Simulation summary

formula & symmetry & case & theory & remark & result & lab value \\
\hline
ordered Sc$_{0.4}$In$_{0.2}$Al$_{0.4}$N & R$\bar{3}$m & -1% uniaxial deformation along [0001] & MACE-MPA-0 (machine-learned potential) & - & V/N 10.6 A^3/atom & - \\
ZrCo$_6$Ge$_6$ & P6/mmm & (11$\bar{2}$0) biaxial strain, ε = -1.6% & DFT-LDA & - & DOS near E$_F$ (about ±0.4 eV) 0.691 states/eV per atom; total energy per atom referenced to zero strain 9.299 meV/atom; mean in-plane normal stress in the tension-positive convention -7.724 GPa & - \\
Ta & I4/mmm & - & EAM (force field) & - & highest zone-center phonon frequency of the computed cell 124.0 1/cm & - \\
ordered GaTe$_{0.75}$S$_{0.25}$ & P3m1 & (0001) biaxial strain, ε = -1% & PBE+D3(BJ) & - & strain along the (0001) plane normal 0.606 % & - \\
2H-MoSSe & P63mc & - & r2SCAN+D3(BJ) & - & V/N 19.1 A^3/atom & - \\
Cu$_3$TeS$_3$Cl & R3m & (10$\bar{1}$0) biaxial strain, ε = -0.8% & PBE+D3(BJ) & - & hole effective mass m$_h$* harmonically averaged over directions 0.909 m₀ & - \\
Cd$_3$Zn$_3$S$_5$Se & Cm & (001) biaxial strain, ε = -0.5% & DFT (PBEsol) & - & conduction-band effective mass 0.13 m₀ & - \\
CsTlF$_3$ & Fm$\bar{3}$m & (110) biaxial strain, ε = -0.8% & DFT (PBE) & - & V/N 22.9 A^3/atom & - \\
ordered Hf$_{0.5}$Zr$_{0.5}$Mo$_2$N$_3$ & P3m1 & (0001) biaxial strain, ε = +1.6% & DFT (PBE) & - & DOS near E$_F$ (about ±0.4 eV) 0.413 states/eV per atom; total energy per atom referenced to zero strain 8.848 meV/atom; mean in-plane normal stress in the tension-positive convention 8.037 GPa & - \\
Sr6CN2Se & P4/mmm & - & SevenNet-0 (machine-learned potential) & - & single-crystal elastic constant C44 20.29 GPa & - \\
ordered Na$_{0.5}$Li$_{0.5}$NbO$_3$ & R3 & under +2.25% shear between [0001] and [11$\bar{2}$0] & DFT (PBE) & - & calculated bandgap energy 3.07 eV & - \\
TiPdGe & P$\bar{6}$2m & (0001) biaxial strain, ε = -1% & DFT (PBE) & - & V/N 15.7 A^3/atom & unstrained TiPdGe (P-62m): volume = 15.52 Å³/atom (293 K, diffraction) \\
Cd4SeTe3 & P3m1 & +1% biaxial strain in the (0001) plane & HSE06@PBE & - & calculated direct band gap 1.037 eV & - \\
fluorite-type CoSi$_2$ & - & (001) biaxial strain, ε = -3% & r2SCAN meta-GGA & - & volumetric mass density 5.205 g/cm³; mean NN distance 2.287 Å; shortest Co–neighbor distance in the first coordination shell 2.287 Å; d$_{max}$ from Co to its first coordination shell 2.287 Å; strain along the (001) plane normal 4.082 % & unstrained CoSi2 (cubic, Fm-3m): density = 4.95 g/cm³ \\
ordered ScAsSe$_{0.5}$S$_{1.5}$Te & - & nanosheet, keeping the Sc$_2$Sb$_2$SeS$_3$Te$_2$ lattice & DFT (PBEsol) & doubtful: the result may have an error that comes from the set-up or the analysis & average distance from the As site to the atoms in its nearest-neighbour shell 2.763 Å & - \\
ordered Ta$_{0.5}$Nb$_{0.5}$C & R$\bar{3}$m & - & MACE-MPA-0 (machine-learned potential) & without LO-TO splitting & highest Γ-point phonon frequency 675 1/cm & - \\
SnGeSi & Imm2 & -1.6% biaxial strain in the (100) plane & r2SCAN meta-GGA & - & lattice constant a 4.162 Å; length of lattice vector b 12.31 Å; c 5.801 Å; volumetric mass density 4.904 g/cm³; mean NN distance 2.451 Å; shortest Sn–neighbor distance in the first coordination shell 2.565 Å & - \\
Hg$_3$SnS$_2$Te$_2$ & P4/mmm & - & r2SCAN meta-GGA & - & V/N 25.8 A^3/atom & - \\
In$_2$B$_2$PBi$_3$ & Pmm2 & - & PBE+D3(BJ) & - & DOS near E$_F$ (about ±0.2 eV) 0.386 states/eV per atom & - \\
SnCdS$_2$ & Cm & keeping the SnZnS$_2$ lattice & PBE+D3(BJ) & - & lowest zone-centre optic mode frequency (negative when imaginary) 38.31 1/cm & - \\
LiCu$_4$BiO$_4$ & C2 & (001) biaxial strain, ε = -1% & DFT (PBEsol) & - & hole effective mass m$_h$* harmonically averaged over directions 1.547 m₀; total energy per atom referenced to zero strain 0.703 meV/atom; mean in-plane normal stress in the tension-positive convention -0.646 GPa & - \\
α-PbO & - & - & DFT-LDA & without LO-TO splitting & highest Γ-point phonon frequency 424 1/cm & - \\
TaSi$_7$C$_4$Ge$_4$ & P3m1 & - & rev-vdW-DF2 & - & formation energy from the elements 0.17 eV atom⁻¹ & - \\
PdCuSn$_8$ & C222 & - & r2SCAN meta-GGA & - & formation energy from the elements -0.01 eV atom⁻¹ & - \\